First-principles data

Q: What does HSE give for BiCu2GaSe4 (I-42m)?
A: The calculated lowest direct bandgap is 1.58 eV, the calculated band gap in the presence of spin-orbit coupling is 0.44 eV and the calculated direct gap Eg,dir with spin-orbit coupling included is 1.06 eV.

Task: estimate the HSE result for Na2Bi(CO3)(PO4) (P21/m).
Answer: calculated lowest direct bandgap 5.22 eV, calculated band gap in the presence of spin-orbit coupling 4.39 eV and calculated direct gap Eg,dir with spin-orbit coupling included 4.44 eV

Task: estimate the r²SCAN result for LiAgNpO₅ (No. 15).
Answer: calculated lowest direct bandgap 0.28 eV and calculated band gap in the presence of spin-orbit coupling 0.20 eV

Q: What does HSE give for SrCaAgBi (No. 216)?
A: The calculated lowest direct bandgap is 0.17 eV and the calculated band gap in the presence of spin-orbit coupling is 0.00 eV.

Q: What does HSE give for C₁₃H₁₇BrClNO₂ (No. 4)?
A: The calculated lowest direct bandgap is 5.57 eV and the calculated band gap in the presence of spin-orbit coupling is 5.52 eV.

Q: What does r2SCAN+rVV10 give for C₂H₉AgN₂O₂ (No. 14)?
A: The calculated lowest direct bandgap is 3.39 eV.

Q: What does HSE give for CaScO(BO₃) (No. 62)?
A: The calculated lowest direct bandgap is 6.19 eV and the calculated band gap in the presence of spin-orbit coupling is 6.19 eV.

Q: What does HSE give for Cs₃K₃HgCl₈ (No. 166)?
A: The calculated lowest direct bandgap is 4.15 eV, the calculated band gap in the presence of spin-orbit coupling is 4.09 eV and the calculated direct gap Eg,dir with spin-orbit coupling included is 4.12 eV.

Q: What does HSE give for CeNi₂F₈ (No. 12)?
A: The calculated lowest direct bandgap is 2.02 eV.

Q: What does r2SCAN+rVV10 give for C12H12CuN12 (C2/c)?
A: The calculated lowest direct bandgap is 1.21 eV.

Task: estimate the HSE result for AgZn(SeO₄)₂ (No. 12).
Answer: calculated lowest direct bandgap 1.96 eV

Q: What does HSE give for Rb₃Ag₂Cl₅ (No. 71)?
A: The calculated lowest direct bandgap is 4.40 eV and the calculated band gap in the presence of spin-orbit coupling is 3.63 eV.

Q: What does HSE give for Cs₃Ru₂OCl₁₀ (No. 139)?
A: The calculated lowest direct bandgap is 1.48 eV.

Q: What does HSE give for cotunnite-type SrH2 (Pnma)?
A: The calculated lowest direct bandgap is 4.92 eV and the calculated band gap in the presence of spin-orbit coupling is 4.15 eV.

In experiments on KBiSe2 (R-3m), the band gap is 1.09 eV (powder, diffuse reflectance). In experiments on KBiSe2 (alloy, Fm-3m), the band gap is 0.84 eV (diffuse reflectance).
Task: estimate the GW (G₀W₀@r2SCAN) result for KBiSe₂ (No. 166).
Answer: calculated lowest direct bandgap 2.33 eV, quasiparticle weight at the valence band maximum 0.76, QP renormalization factor Z_CBM 0.79, calculated band gap in the presence of spin-orbit coupling 1.42 eV and calculated direct gap Eg,dir with spin-orbit coupling included 1.74 eV

Q: What does HSE give for TiV₂Se₄ (No. 43)?
A: The calculated lowest direct bandgap is 1.41 eV.